Compound, Space group, System, Theory, Remark, Result, measured
Ca2InGaAs2 (calcium indium gallium arsenide), "P4mm, no. 99", at 3 gigapascals, r2SCAN meta-GGA, -, cell volume per atom 24 Å^3/atom, -
Zr3Sb (zirconium antimonide), "Pm-3m, no. 221", -, rSCAN, -, average DOS within approximately ±0.2 eV of the Fermi level 1.285 states/eV per atom; mean Fermi velocity ⟨vF⟩ 3.156 10⁵ m/s, -
B4PAsSb2, "Pmm2, no. 25", at 4 gigapascals, B3PW91, -, theoretical VBM–CBM gap 1.4 eV, -
RbSr2Ca3 intermetallic, "P4/mmm, no. 123", -, DFT (PBEsol), -, resistivity ρ at 300 K 22 μΩ-cm, -
TiGeSi2O8, "Immm, no. 71", +1.6% (001) biaxial strain, HSE06 hybrid DFT, -, theoretical VBM–CBM gap 3.5 eV, -
GeBi2S4, "R-3m, no. 166", -, DFT-LDA, -, effective mass of electrons 0.18 m_0, -
Mg4Al intermetallic, "Immm, no. 71", -, SevenNet-l3i5 (machine-learned potential), -, Hill-averaged shear modulus GH 9.19 GPa; Hill-averaged Young's modulus 25.63 GPa; Poisson's ratio from the Hill-averaged bulk and shear moduli 0.395; polycrystalline longitudinal elastic wave velocity vl 5.245 km s⁻¹; transverse elastic wave velocity in the polycrystal 2.185 km s⁻¹; Debye temperature (elastic) 264.9 K, -
MoTi2S5Se, "P3m1, no. 156", -, rVV10, -, bulk modulus K 45 GPa, -
PdLaGe2Si, "I4mm, no. 107", +2% (100) biaxial strain, DFT-LDA, -, average DOS within approximately ±0.2 eV of the Fermi level 0.255 states/eV per atom; mean in-plane stress (negative in compression) 2.781 GPa, -
YHf2N3 (yttrium hafnium nitride), "P-3m1, no. 164", -, vdW-DF2, -, average DOS within approximately ±0.2 eV of the Fermi level 0.276 states/eV per atom, -
Ta2WCu intermetallic, "Fm-3m, no. 225", -, r2SCAN+SOC, -, average DOS within approximately ±0.2 eV of the Fermi level 0.795 states/eV per atom, -
AuK4Br2Cl, "P2/m, no. 10", -, DFT-LDA, -, effective mass of electrons 0.65 m_0, -
TiNiGe, Pnma, +1.5% biaxial strain in the (001) plane, DFT (PBEsol), -, cell volume per atom 14 Å^3/atom, -
Cd3MgSeSTe2, "Pm, no. 6", -, DFT (PBEsol), -, E_f -0.6 eV per atom, -
Mg2PbSiSb4, I-4, -0.8% biaxial strain in the (001) plane, DFT-LDA, -, theoretical VBM–CBM gap 0.2 eV, -
Hf3In3Al2 intermetallic, "P-62m, no. 189", -, optB88-vdW, -, average DOS within approximately ±0.2 eV of the Fermi level 0.494 states/eV per atom, -
ScInY2N4 (scandium indium yttrium nitride), "C2/m, no. 12", -, HSE06 hybrid DFT, -, cell volume per atom 13 Å^3/atom, -
KGeO6I, "P312, no. 149", -, PBEsol0, -, frequency of the lowest Γ-point optical mode (negative values denote imaginary frequencies) 106.5 cm-1, -
SmRh3B, Pm-3m, -, DFT (PBEsol), -, magnetic moment per atom 0.9 μ_B/atom, -
tetragonal potassium niobium oxide, -, under uniaxial strain of -2% in the [001] direction, r2SCAN meta-GGA, without LO-TO splitting, ω_max(Γ) 582 cm-1, "unstrained KNbO3 (orthorhombic perovskite, Amm2): highest zone-centre phonon = 600 cm⁻¹ (ceramic, 300 K, Raman)"
FeIn3 intermetallic, "P4_2/mnm, no. 136", -, DFT (PBEsol), -, C33 117.4 GPa; C44 63.38 GPa; Poisson's ratio from the Hill-averaged bulk and shear moduli 0.260; polycrystalline longitudinal elastic wave velocity vl 4.372 km s⁻¹; transverse elastic wave velocity in the polycrystal 2.491 km s⁻¹; Debye temperature (elastic) 301.6 K, -
Ag2InGa intermetallic, "P4/mmm, no. 123", -, SevenNet-l3i5 (machine-learned potential), -, C11 52.73 GPa; C12 70.33 GPa; C13 59.18 GPa; C33 75.90 GPa; C44 -6.92 GPa, -
CrAlCl6 (chromium aluminum chloride), "R-3, no. 148", -, DFT (PBEsol), -, Debye temperature (elastic) 405.1 K, -
NbAg2LiSe2S2, "P2, no. 3", -, vdW-DF3-opt1, -, theoretical VBM–CBM gap 1.3 eV, -